Simulation summary

Formula, Space group, System, Theory, Remark, Result, lab value
Hf₃NbO₈, "Amm2, #38", biaxially strained by +0.75% in the (001) plane, PBE, -, longest distance from O to its first shell of neighbours 2.091 Å; strain normal to the (001) plane -0.356 %, -
SnBi₄Te₇, "P3̄m1, #164", biaxially strained by +1.2% in the (0001) plane, GFN1-xTB (tight binding), -, "energy relative to the unstrained cell 1.377 meV/atom; mean in-plane stress, positive in tension 0.627 GPa", -
Mg₂TiSiO₆, "R3, #146", -, rigid-ion Morse (force field), -, volume 9.9 Å³ per atom, -
cubic CsGeI₃, -, -, PBE, -, density 4.468 g/cm³; mean distance to the nearest neighbour 3.258 Å; lattice constant a 6.018 Å; mean distance from the Ge site to its 6 nearest neighbours 3.009 Å, "a = 6.05 Å (cubic perovskite, 573 K)"
BN, -, sheet, PET-OMat-S (machine-learned potential), -, lowest optical phonon at the zone centre (negative if imaginary) 784.9 cm⁻¹, -
ordered Hg₀.₂₅Zn₀.₇₅S, "Pm, #6", biaxially strained by +3% in the (010) plane, PBEsol, -, "energy relative to the unstrained cell 14.27 meV/atom; mean in-plane stress, positive in tension 3.676 GPa", -
cubic BaSnO₃, -, -, LDA, -, volume 13.8 Å³ per atom, volume 13.87 Å³/atom (diffraction)
ordered Hf₀.₂₅Ti₀.₇₅, "Imm2, #44", "uniaxial [100] strain of +2.4%, laterally clamped", PBEsol, -, mean distance to the nearest neighbour 2.897 Å; shortest distance from Ti to its first shell of neighbours 2.885 Å; longest distance from Ti to its first shell of neighbours 3.063 Å, -
ordered KTa₀.₅Nb₀.₅O₃, "P4/mmm, #123", -, PBE, -, energy of formation -2.58 eV per atom, -
LaAgHf2O6, P4/mmm, at 8 GPa, HSE06@PBE, -, calculated smallest direct gap 3.217 eV, -
WMoO6, Pmm2, -2.4% biaxial strain in the (001) plane, PET-OMat-S (machine-learned potential), -, "energy relative to the unstrained cell 22.17 meV/atom; mean in-plane stress, positive in tension -10.02 GPa", -
SnZnSSe, -, "two-dimensional structure, uniaxially strained in-plane by +1%, normal to a shortest lattice vector", HSE06, doubtful, electron affinity 4.51 eV, -
ordered Rb₄Sn₀.₅Ge₀.₅S₄, "F4̄3m, #216", "ε_[001] = +1.5%, uniaxial", PBEsol, -, volume 32.6 Å³ per atom, -
ordered WNbSe₃.₅Te₀.₅, "Pm, #6", biaxially strained by +3% in the (001) plane, r2SCAN+rVV10, -, density of states within about 0.4 eV of the Fermi level 0.419 states/eV per atom, -
HfZrSi2O8, I-4m2, -, PBEsol, -, lattice constant a 6.599 Å; lattice constant c 5.971 Å; density 5.796 g/cm³; mean distance to the nearest neighbour 1.712 Å; shortest distance from O to its first shell of neighbours 1.630 Å; longest distance from O to its first shell of neighbours 1.631 Å, -
TaNbGa6, P4/mmm, -, PET-OMat-S (machine-learned potential), -, energy of formation -0.23 eV per atom, -